At the PBEsol level, Fe1 Mn1 Ni9 Pt1 in P4mm shows a net magnetic moment of 1.0 μB per atom. At the PET-OMAD-S (machine-learned potential) level, orthorhombic PtSi in Pnma (ε_[100] = +1%, uniaxial) shows a volume of 15 Å³ per atom. In experiments on unstrained PtSi (Pnma), the volume is 14.79 Å³/atom (diffraction). At the HSEsol level, Ba2 Hg1 O4 Zn1 in P4/mmm ((001) in-plane biaxial strain of +1%) shows a computed band gap of 0.9 eV. According to PET-OMAD-S (machine-learned potential), Ge1 Hf2 Si1 Te8 in Pmmm (remark: without LO-TO splitting) has a highest zone-center phonon frequency of 221 cm⁻¹. According to PBE, In1 P1 in P6_3mc (at the lattice parameters of InAs) has a mean distance to the nearest neighbour of 2.672 Å and a mean distance from the P site to its 4 nearest neighbours of 2.675 Å. According to r2SCAN, ordered InP0.25As0.75 in Pmm2 has a volume of 28 Å³ per atom. According to r2SCAN, NiAs-type PtBi has a density of states within about 0.2 eV of the Fermi level of 0.442 states/eV per atom and a mean Fermi velocity of 9.580 10⁵ m/s. At the revPBE+D3(BJ) level, AlSb in F-43m shows a hole mass (harmonic mean over directions) of 0.173 m_e. In the lab, it shows a hole mass of 0.4 m_e. At the PBEsol level, SiO2 in P213 (+2.4% uniaxial strain along [110], other dimensions held) shows a hole mass (harmonic mean over directions) of 1.633 m_e, an energy relative to the unstrained cell of -0.929 meV/atom and a uniaxial stress, positive in tension of 1.244 GPa. According to optB88-vdW, ordered In0.125Ga0.875Se in P3m1 (-4.5% biaxial strain in (0001), no Poisson relaxation) has a computed band gap of 1.1 eV. At the PET-MAD-S 1.6+D3(BJ) (machine-learned potential) level, Ba1 Hf2 O6 Sr1 in P4/mmm ((001) in-plane biaxial strain of +3%) shows an energy relative to the unstrained cell of 28.55 meV/atom and a mean in-plane stress, positive in tension of 10.14 GPa. At the GLLB-SC level, hexagonal Y2O3 in P-3m1 (at p = 2.5 GPa) shows a mean electron effective mass of 0.90 electron masses.